crystal	symmetry	case	functional	result	experiment
orthorhombic tantalum pentoxide	Pbam, No. 55	As_{O} (site 1 of 3), 1 out of 20	DFT (PBEsol)	a 5.715 Å; lattice parameter b 12.11 Å; c 3.649 Å; average nearest-neighbor distance at the 2-coordinate dopant site 2.578 Å; relative variation of the volume per atom 3.674 %	-
monoclinic Sn₂PbSiGe₄	Pm, No. 6	-	r2SCAN meta-GGA	a 7.021 Å; lattice parameter b 4.253 Å; c 7.367 Å; cell angle beta (conventional cell) 90.03 °	-
rhombohedral In₅Al₂P₇	R3m, No. 160	-	DFT (PBEsol)	a 4.072 Å; c 69.88 Å	-
orthorhombic SiMoN₂H₄	Amm2, No. 38	-	rev-vdW-DF2	a 6.042 Å; lattice parameter b 9.110 Å; c 3.176 Å; theoretical density 2.965 g/cm³; mean nearest-neighbour (NN) spacing 1.641 Å; average interlayer distance d 4.555 Å	-
PbSiGe2	Pmm2	-	DFT (PBEsol)	a 4.150 Å; lattice parameter b 4.187 Å; c 5.990 Å; theoretical density 6.071 g/cm³; mean nearest-neighbour (NN) spacing 2.517 Å; mean Pb–neighbor distance (4 nearest neighbors) 2.655 Å	-
cadmium oxide	-	slab cut parallel to the (001) plane, ~7 Å thick	DFT (PBEsol)	a 3.325 Å; vertical height h between the lowest and highest atoms 4.676 Å	-
cubic antiperovskite trisodium oxybromide	-	S_{Br}, 25% S doping	DFT (PBE)	a 4.585 Å; average nearest-neighbor distance at the 12-coordinate dopant site 3.164 Å; relative variation of the volume per atom -1.647 %	-
tetragonal CuZr₂	I4/mmm, No. 139	-	r2SCAN meta-GGA	a 3.216 Å; c 11.20 Å; theoretical density 7.050 g/cm³; mean nearest-neighbour (NN) spacing 2.853 Å; min. internuclear distance 2.853 Å	a = 3.22, c = 11.183 Å (X-ray powder diffraction)
B2 ScRu	-	-	DFT (PBEsol)	a 3.167 Å; theoretical density 7.633 g/cm³; mean nearest-neighbour (NN) spacing 2.743 Å; min. internuclear distance 2.743 Å	a = 3.203 Å (CsCl type), density 7.4 g/cm³ (B2)
hexagonal tin carbide	P6₃mc, No. 186	N_{C} (site 2 of 3), 1 out of 18	r2SCAN meta-GGA	a 3.570 Å; c 17.52 Å; average nearest-neighbor distance at the 4-coordinate dopant site 2.202 Å; relative variation of the volume per atom 0.255 %	-
ScInN2	P4/mmm	Se substituting for N (next to 2 In and 4 Sc), 1 in 16	DFT (PBEsol)	a 3.272 Å; c 4.680 Å; average nearest-neighbor distance at the 6-coordinate dopant site 2.531 Å; relative variation of the volume per atom 4.929 %	-
hexagonal lithium antimonide	P6₃/mmc, No. 194	-	DFT-LDA	a 4.565 Å; c 8.115 Å; theoretical density 3.234 g/cm³; mean nearest-neighbour (NN) spacing 2.631 Å; min. internuclear distance 2.626 Å	a = 4.7, c = 8.31 Å (Na3As type), density 2.96 g/cm³ (α, Na3As type, high-temperature modification)
HfTe2	P-3m1	-	PBE+D3(BJ)	a 3.888 Å; c 6.568 Å	a = 3.949, c = 6.651 Å (octahedral, metal-rich sample)
trigonal Sn₂S₃Se	P3m1, No. 156	Ga_{Sn} (site 4 of 4), 1 out of 12	PBE+D3(BJ)	a 3.706 Å; c 22.83 Å; average nearest-neighbor distance at the 6-coordinate dopant site 2.501 Å; relative variation of the volume per atom -2.929 %	-
rhombohedral HgZnSeTe	R3m, No. 160	-	DFT (PBE)	a 4.417 Å; c 21.37 Å; theoretical density 6.521 g/cm³; mean nearest-neighbour (NN) spacing 2.586 Å; mean Te–neighbor distance (4 nearest neighbors) 2.729 Å	-
NbSiC2	P-4m2	B substituting for C, 1 in 16	DFT (PBEsol)	a 3.206 Å; c 4.798 Å; average nearest-neighbor distance at the 4-coordinate dopant site 2.084 Å; relative variation of the volume per atom 0.829 %	-
orthorhombic Fe₂PtPd	Cmmm, No. 65	Au_{Pd}, 12.5% Au doping	DFT (PBEsol)	a 5.366 Å; lattice parameter b 7.424 Å; c 2.682 Å; average nearest-neighbor distance at the 12-coordinate dopant site 2.686 Å; relative variation of the volume per atom 0.592 %	-
Sn2GeSi	R3m	Sb substituting for Ge, 14.3% Sb	r2SCAN meta-GGA	a 4.337 Å; c 21.19 Å; average nearest-neighbor distance at the 4-coordinate dopant site 2.792 Å; relative variation of the volume per atom 2.361 %	-
orthorhombic CsYCdSe₃	Cmcm, No. 63	Al_{Cd}, 25% Al doping	r2SCAN meta-GGA	a 4.282 Å; lattice parameter b 16.12 Å; c 11.13 Å; average nearest-neighbor distance at the 4-coordinate dopant site 2.395 Å; relative variation of the volume per atom -0.255 %	-
tetragonal CaBGeP	P4/nmm, No. 129	-	DFT (PBEsol)	a 3.986 Å; c 8.966 Å; theoretical density 3.602 g/cm³; mean nearest-neighbour (NN) spacing 2.231 Å; min. internuclear distance 1.891 Å	-
triclinic InAl₂Sb₃	P1, No. 1	-	r2SCAN meta-GGA	a 4.453 Å; lattice parameter b 7.721 Å; c 11.77 Å	-
triclinic SbTiNbO₆	P-1, No. 2	-	r2SCAN meta-GGA	a 4.848 Å; lattice parameter b 5.511 Å; c 8.640 Å	-
Sb2Se2Te	R3m	-	PBE+D3(BJ)	a 4.110 Å; c 28.56 Å; theoretical density 6.309 g/cm³; mean nearest-neighbour (NN) spacing 2.910 Å; average interlayer distance d 9.519 Å	a = 4.112, c = 29.495 Å (diffraction)
orthorhombic Mg₃ZnO₄	Cmmm, No. 65	-	DFT (PBE)	a 6.037 Å; lattice parameter b 8.543 Å; c 3.024 Å; theoretical density 4.308 g/cm³; mean nearest-neighbour (NN) spacing 2.124 Å; mean Mg–neighbor distance (6 nearest neighbors) 2.128 Å	-